DFT results

Li3Na2SbO5 [Cm]
functional: AM05
remark: doubtful
hole mass (harmonic mean over directions): 3.229 m_e

orthorhombic InS [Pnnm]
functional: r²SCAN50
calculated band gap: 3.77 eV
expt.: band gap = 2.11 eV (orthorhombic, single crystal, 10 K, optical absorption)

ordered Hf0.75Zr0.25C [P4/mmm], Ta_{Hf} defect (site 1 of 2), 1-in-12 replacement
functional: PBEsol
substitution energy: 0.29 eV

PbBiO2Cl [Cmcm], (110) surface, 15.3 Å film
functional: OFR2
calculated band gap: 2.40 eV
expt.: PbBiO2Cl (Cmcm): optical gap = 2.45 eV (at an unstated temperature, by diffuse reflectance, on a powder)

Hf3Fe2Si4 [C2/m], V_{Fe} (q = 0) defect, 36 atoms/cell
functional: HISS
density of states within about 0.4 eV of the Fermi level: 0.287 states/eV per atom

Al5Ni3PtCo [P4mm], Hg_{Al} defect (site 5 of 5), 1-in-20 replacement
functional: PET-MAD-S 1.6 (machine-learned potential)
substitution energy: 1.99 eV

AgRhSr4, slab model of the (010) surface, ~14 Å thick, indexed on the ordered crystal's axes, outermost Sr replaced by La
functional: HSEsol
calculated band gap: 0.00 eV

Sn4Ni [Ccce]
functional: BEEF-vdW
formation energy: -0.07 eV/atom

ordered Cd0.2Hg0.2Zn0.6Te [P1], V_{Zn} (q = 0) defect (site 1 of 3), 30 atoms/cell
functional: r²SCAN
mean outward shift of the defect site's first shell of neighbours: -0.160 Å
largest shift of a host atom: 0.225 Å

1T-titanium disulfide, Br_{S} defect, 12.5% Br substitution
functional: r²SCAN+D3(BJ)
lattice constant a: 3.419 Å
lattice constant c: 5.847 Å
mean distance from the doped site to its 3 nearest neighbours: 2.641 Å
change in volume per atom: 3.566 %

chalcopyrite-type CuPN2, Pt_{Cu} defect, 1-in-8 replacement
functional: HSE06
calculated gap between filled and empty levels: 1.593 eV
net spin moment of the cell: 1 μB
largest spin moment on one atom: 0.582 μB

PdTl2Br2Cl4 [I4/mmm], (100) surface, 10.4 Å film
functional: vdW-DF-C09
remark: doubtful: it includes the strain energy of another functional's geometry
surface energy: 0.27 J/m2